crystal, symmetry, system, measured, functional, remark, result
YNi3Si3, I4/mmm, -, -, HSE03, -, density of states within about 0.4 eV of the Fermi level 0.293 states/eV per atom
AlInB₄N₂Sb₄, No. 8, -, -, GGA-PBEsol, -, energy of mixing from AlB2NSb2 and InB2NSb2 in the P3m1 structure -14.52 meV/atom
La2Rh3Zn, P63/mmc, "(10-10) surface, 9.6 Å film", -, r²SCAN, -, surface energy 1.30 J/m2
Ag₂In, No. 187, "neutral vacant In site (Va(In)) (site 3 of 3), supercell of 48 atoms", -, r²SCAN, doubtful, density of states within about 0.4 eV of the Fermi level 0.242 states/eV per atom
TlIn₄I₅, No. 71, "(100) slab, 4.8 Å thick layer", -, HSE, -, mean distance to the nearest neighbour 3.247 Å; distance between the film's outermost nuclei 2.434 Å; shortest distance between two atoms 3.221 Å
tetragonal SrCuO₂, -, "Au at the Cu position (Au(Cu)), 1/8 substitution", -, HSE, doubtful: it includes the strain energy of another functional's geometry, substitution energy 1.13 eV
TaNb₂MoAs₄, No. 1, -, -, LDA, doubtful: it includes the strain energy of another functional's geometry, energy of mixing from NbMoAs2 and TaNbAs2 in the Pc structure 1.007 meV/atom
MgAgP, No. 216, "(110) slab, 8.6 Å thick layer", -, PET-OMat-S (machine-learned potential), -, surface energy 0.63 J/m2
MgCd₃HgTe₅, No. 8, "(010) slab, 9.2 Å thick layer", -, r²SCAN, -, calculated band gap 1.79 eV
melilite-type Ca₂CoSi₂O₇, -, "Al at the Co position (Al(Co)), 1/4 substitution", -, GGA-PBEsol, -, net spin moment of the cell 8 μB; largest spin moment on one atom 2.281 μB
WPt₅Cu₄, No. 123, "(110) slab, 3.9 Å thick layer", -, r²SCAN, -, mean distance to the nearest neighbour 2.581 Å; distance between the film's outermost nuclei 2.092 Å; shortest distance between two atoms 2.552 Å
Fe5SbAs3, Imm2, -, -, r²SCAN, -, net magnetic moment 1.43 μB/atom
Cd₅S₃Se₂, No. 44, -, -, HSE, -, lattice constant a 4.233 Å; lattice constant b 21.20 Å; lattice constant c 5.980 Å; density 5.052 g/cm³; mean distance to the nearest neighbour 2.570 Å; shortest distance between two atoms 2.545 Å
Y2RuCo, Fm-3m, -, -, HSE12s, -, calculated band gap 0.00 eV
aluminum oxide chloride (AlOCl), No. 29, -, -, r²SCAN+rVV10, -, calculated band gap 4.77 eV
V₄SbSe₈, No. 216, "(001) slab, 10.2 Å thick layer", -, optPBE-vdW, -, net magnetic moment 0.56 μB/atom
Ca₂AgAuAs₂, -, "(112̄0) surface slab, thickness ≈ 9 Å, Hg substituted for the outermost Ag", -, BEEF-vdW, -, calculated band gap 0.00 eV
Ca₃CoMnO₆, No. 167, -, volume = 11.58 Å³/atom (diffraction), r²SCAN, -, volume 11.5 Å³/atom
Nb₆VPd, No. 139, "Ni at the Pd position (Ni(Pd)), 1/4 substitution", -, HSE, -, density of states within about 0.4 eV of the Fermi level 0.800 states/eV per atom
Y₄CSeS₂, No. 10, "B at the S position (B(S)) (site 2 of 2), 1/8 substitution", -, HSE, -, density of states within about 0.4 eV of the Fermi level 0.209 states/eV per atom
hexagonal La2O3, P-3m1, "Ti substituting for La, 1 in 18", -, BLYP, -, net spin moment of the cell 1 μB; largest spin moment on one atom 0.484 μB
SrH₄N₂, No. 70, "Lu at the Sr position (Lu(Sr)), 1/4 substitution", -, MS0, doubtful, net spin moment of the cell 0.333 μB; largest spin moment on one atom 0.011 μB
Sc₃CoCu₂, No. 65, "neutral vacant Sc site (Va(Sc)) (14-fold site), supercell of 24 atoms", -, r²SCAN, -, density of states within about 0.4 eV of the Fermi level 0.741 states/eV per atom; spin polarisation near the Fermi level -6.32 %; net spin moment of the cell 0.793 μB; largest spin moment on one atom 1.395 μB
Ag2HgGeSeTe3, Cm, "(010) surface, 13.3 Å film", -, HSE, -, calculated smallest direct gap 1.210 eV